First-principles data

Compound & Space group & System & Method & Result & measured \\
\hline
Fe3Al2Si3 & P-1 & - & HISS & computed widest DOS gap near the Fermi level EF 1.195 eV; computed E_gap (HOMO-LUMO) 1.195 eV & band gap = 0.18 eV (polycrystal, Arrhenius plot of resistivity) \\
Mn2Sr2BaSi4O14 & C2 & - & N12 & computed widest DOS gap near the Fermi level EF 1.237 eV; computed E_gap (HOMO-LUMO) 1.237 eV & - \\
zincblende gallium arsenide & - & P_Ga defect, 1 in 16 & r²SCAN+D3(BJ)-ATM & computed widest DOS gap near the Fermi level EF 0.299 eV; computed E_gap (HOMO-LUMO) 0.280 eV & undoped GaAs (cubic, F-43m): band gap = 1.4 eV (298 K) \\
AlVO4 & P2/c & Mg substituting for Al, 1 in 4 & DD-RSH-CAM & computed widest DOS gap near the Fermi level EF 2.644 eV; computed E_gap (HOMO-LUMO) 2.644 eV; cell spin magnetic moment 1 μ_B; maximum atom-resolved spin moment 0.491 μ_B & - \\
Mg2MoInO6 (magnesium molybdenum indium oxide) & R3 & - & MVS & computed widest DOS gap near the Fermi level EF 2.637 eV; computed E_gap (HOMO-LUMO) 0.000 eV & - \\
Ga3N2P & Cm & - & DD-RSH-CAM & computed widest DOS gap near the Fermi level EF 1.165 eV; computed E_gap (HOMO-LUMO) 1.165 eV & - \\
GeSiN2O & Pmm2 & - & DFT-PBEsol & computed widest DOS gap near the Fermi level EF 3.697 eV; computed E_gap (HOMO-LUMO) 3.697 eV & - \\
CdCuAgGeSe4 & I-4 & Au_Ag defect, 1 in 4 & r²SCAN0 & computed widest DOS gap near the Fermi level EF 1.646 eV; computed E_gap (HOMO-LUMO) 1.646 eV & - \\